Simulation summary

We ran GGA-PBEsol on the (1 0 0) surface of Sc<sub>3</sub>Rh (space group Pnma, No. 62) (9.8 Å slab) and found that its surface energy per unit area is 1.54 J/m². We ran r²SCAN on Be<sub>3</sub>HgSe<sub>4</sub> (space group P-43m, No. 215) and found that its density is 5.643 g cm⁻³, its nearest-neighbor distance averaged over all atoms is 2.322 Å, its unit-cell edge length a is 5.428 Å, its average distance from Hg to its 4 nearest neighbors is 2.573 Å and its average distance from Be to its 4 nearest neighbors is 2.286 Å. We ran HSE on a neutral Mg vacancy defect (next to 3 S and 1 Se) in ordered Mg<sub>0.5</sub>Cd<sub>0.5</sub>S<sub>0.5</sub>Se<sub>0.5</sub> (space group Cm, No. 8) (36-atom cell, μ<sub>i</sub> = μ<sub>i</sub>(pure element)) (remark: doubtful: it includes the strain energy of another functional's geometry) and found that its ΔE<sub>f</sub> is 6.44 eV. We ran r²SCAN on YLuGe<sub>2</sub>O<sub>7</sub> (space group C2, No. 5) (remark: doubtful: two programs disagree under PBEsol) and found that its harmonic average of the effective mass of holes over crystal directions is 2.264 m_0. When a substitutional Ti impurity at the Pb site in altaite (PbTe) (1 out of 16) is calculated with r²SCAN, the unit-cell edge length a is 6.497 Å, the average distance from the dopant site to its 6 nearest neighbors is 3.051 Å and the volume change per atom is -1.784 %. We ran GGA-PBEsol on a neutral Ba vacancy defect in Ba<sub>2</sub>PdSe (space group R-3m, No. 166) (28-atom supercell) (remark: doubtful: the moment doesn't fit the electron count, so bands are partly filled on this k-mesh) and found that its total spin magnetic moment of the cell is 1.232 μB and its maximum site-projected spin moment is 0.120 μB. We ran GGA-PBEsol on the (001) surface of MgSi2O5 (space group Cmcm) (4.8 Å film) and found that its ionisation energy is 7.12 eV. We ran r²SCAN on a (100) film of ScNi2B2C (about 8 Å thick (on the ordered crystal's own axes), with Co for the outermost Ni) and found that its DOS near E<sub>F</sub> (about ±0.2 eV) is 0.440 states/eV per atom. We ran r²SCAN on the (1 0 0) surface of CsCuCoS<sub>2</sub> (space group I-4m2, No. 119) (3.8 Å slab) (remark: doubtful) and found that its spin polarisation in the vicinity of the Fermi level is 22.87 %. When a neutral F interstitial defect in BaCoSe<sub>2</sub>O<sub>8</sub> (space group R-3, No. 148) (36-atom cell, μ<sub>i</sub> = μ<sub>i</sub>(pure element)) is calculated with HSE (remark: doubtful: it includes the strain energy of another functional's geometry), the ΔE<sub>f</sub> is 0.75 eV. We ran DFT-LDA on a neutral V vacancy (site 1 of 2) in HfNb3V2N6 (space group P3m1) (48-atom cell, from the pure elements) (remark: doubtful: it includes the strain energy of another functional's geometry) and found that its ΔE<sub>f</sub> is 3.66 eV. We ran GGA-PBEsol on Ti substituting for V in zircon-type ScVO4 (space group I41/amd) (1 in 8) and found that its computed largest energy gap near the Fermi level is 2.631 eV and its computed energy separation between the highest filled and lowest empty states is 0.000 eV. When undoped ScVO4 (I41/amd) is measured, the optical gap is 3.49 eV (77 K, lowest band of the luminescence excitation spectrum). We ran PBEsol+DMFT on a substitutional W impurity at the Fe site in ε-FeSi (space group P2<sub>1</sub>3, No. 198) (1 out of 16) and found that its largest persistent d-electron local moment in the paramagnet is 0.404 μB and its largest instantaneous d-shell moment m<sub>inst</sub> is 1.646 μB. We ran GGA-PBEsol on a neutral Ga vacancy defect (site 3 of 6) in Ga<sub>6</sub>AlN<sub>7</sub> (space group Cm, No. 8) (28-atom supercell) and found that its total spin magnetic moment of the cell is 3 μB and its maximum site-projected spin moment is 0.506 μB. We ran HSE on BeAgVO<sub>4</sub> (space group I-4, No. 82) and found that its computed largest energy gap near the Fermi level is 3.629 eV and its computed energy separation between the highest filled and lowest empty states is 3.629 eV. We ran EV93 on a substitutional Au impurity at the Mg site (5-fold site) in Mg<sub>3</sub>BN<sub>3</sub> (space group P4/mmm, No. 123) (1 out of 24) (remark: doubtful) and found that its total spin magnetic moment of the cell is 0.304 μB and its maximum site-projected spin moment is 0.075 μB.